zinc blende SnSi
functional: WC
average volume per atom: 27.4 Å³/atom

TiO2-II (Pbcn)
functional: SevenNet-l3i5 (machine-learned potential)
average volume per atom: 10.5 Å³/atom
expt.: TiO2 (P42/mnm): volume 10.41 Å³/atom (diffraction)

hexagonal lanthana (P-3m1)
functional: PET-OMAD-S (machine-learned potential)
remark: doubtful: it relaxed to a cell whose proportions differ from the given one's by over 8%
average volume per atom: 15.8 Å³/atom
expt.: La2O3 (Ia-3): volume 18.62 Å³/atom (diffraction)

TiHf2N3 (P-3m1)
functional: PET-OMAD-S (machine-learned potential)
average volume per atom: 10.7 Å³/atom

WMoN (P2/m)
functional: DFT (PBE)
average volume per atom: 12.2 Å³/atom

full-Heusler Ga2IrLi
functional: PET-OMat-S (machine-learned potential)
average volume per atom: 14.2 Å³/atom
expt.: volume 13.53 Å³/atom (diffraction)

GaScO3 (R32)
functional: MACE-MPA-0 (machine-learned potential)
average volume per atom: 11.0 Å³/atom

WP2 (Cmc21)
functional: DFT (r2SCAN)
average volume per atom: 14.8 Å³/atom
expt.: volume 14.64 Å³/atom (diffraction)

TaZr3C4 (Pm-3m)
functional: DFT (PBEsol)
average volume per atom: 12.2 Å³/atom

Sn4Au (Ccce)
functional: PET-MAD-S 1.6 (machine-learned potential)
average volume per atom: 25.6 Å³/atom
expt.: Sn4Au (Aea2): volume 24.84 Å³/atom (diffraction)

Zr4CN3 (R-3m)
functional: PET-OMAD-S (machine-learned potential)
average volume per atom: 12.0 Å³/atom

SnGeTe2 (Cm)
functional: CHGNet 0.3.0 (machine-learned potential)
average volume per atom: 30.4 Å³/atom

NiRuTa4 (I422)
functional: MACE-MPA-0 (machine-learned potential)
average volume per atom: 16.4 Å³/atom

B1 indium(III) nitride
functional: DFT (PBE)
average volume per atom: 13.0 Å³/atom
expt.: InN (P63mc): volume 15.39 Å³/atom (diffraction)

ZnHg2CdS2Se2 (Pmm2)
functional: DFT (PBEsol)
average volume per atom: 25.3 Å³/atom

alpha-cristobalite silicon dioxide (P41212)
functional: rigid-ion Morse (force field)
average volume per atom: 13.3 Å³/atom
expt.: volume 14.40 Å³/atom (338 K, diffraction)

hcp Zn (P63/mmc)
functional: DFT (r2SCAN)
remark: doubtful: the k-mesh, or the interpolation on it, may be too coarse
average volume per atom: 14.4 Å³/atom
expt.: volume 15.21 Å³/atom (diffraction)

Pb5S3Se2 (R-3m)
functional: DFT (r2SCAN)
average volume per atom: 27.8 Å³/atom

HfTi3Si4 (Pmmm)
functional: PET-OMat-S (machine-learned potential)
average volume per atom: 15.5 Å³/atom

SnTiMg2O6 (R3)
functional: DFT (PBEsol)
average volume per atom: 10.8 Å³/atom

Mg2Cd2HgSe5 (C2)
functional: r²SCAN+D3(BJ)-ATM
average volume per atom: 27.5 Å³/atom

In2Al3As5 (C2)
functional: PET-MAD-S 1.6 (machine-learned potential)
average volume per atom: 24.9 Å³/atom

TiZrBa2O6 (Fm-3m)
functional: DFT (PBEsol)
average volume per atom: 13.8 Å³/atom

Hf2SiGe (Pmmm)
functional: DFT (PBE)
average volume per atom: 18.4 Å³/atom

GaAlNAs (P3m1)
functional: SevenNet-l3i5 (machine-learned potential)
average volume per atom: 17.1 Å³/atom

WNb4Ta3 (Pmmm)
functional: DFT (PBEsol)
average volume per atom: 17.3 Å³/atom

Cr4CdZnS8 (F-43m)
functional: DFT (PBE)
average volume per atom: 18.8 Å³/atom

half-Heusler SnAuSc (F-43m)
functional: DFT (r2SCAN)
average volume per atom: 22.5 Å³/atom
expt.: volume 22.04 Å³/atom (diffraction)

PtPdGe (Pm)
functional: DFT (r2SCAN)
average volume per atom: 15.3 Å³/atom

GaInSe2 (P63mc)
functional: SevenNet-l3i5+D3(BJ) (machine-learned potential)
average volume per atom: 27.0 Å³/atom

IrAg3 (Pm-3m)
functional: PET-OMat-S (machine-learned potential)
average volume per atom: 16.7 Å³/atom

Ni3Ti3O8 (R-3m)
functional: DFT (PBEsol)
average volume per atom: 10.3 Å³/atom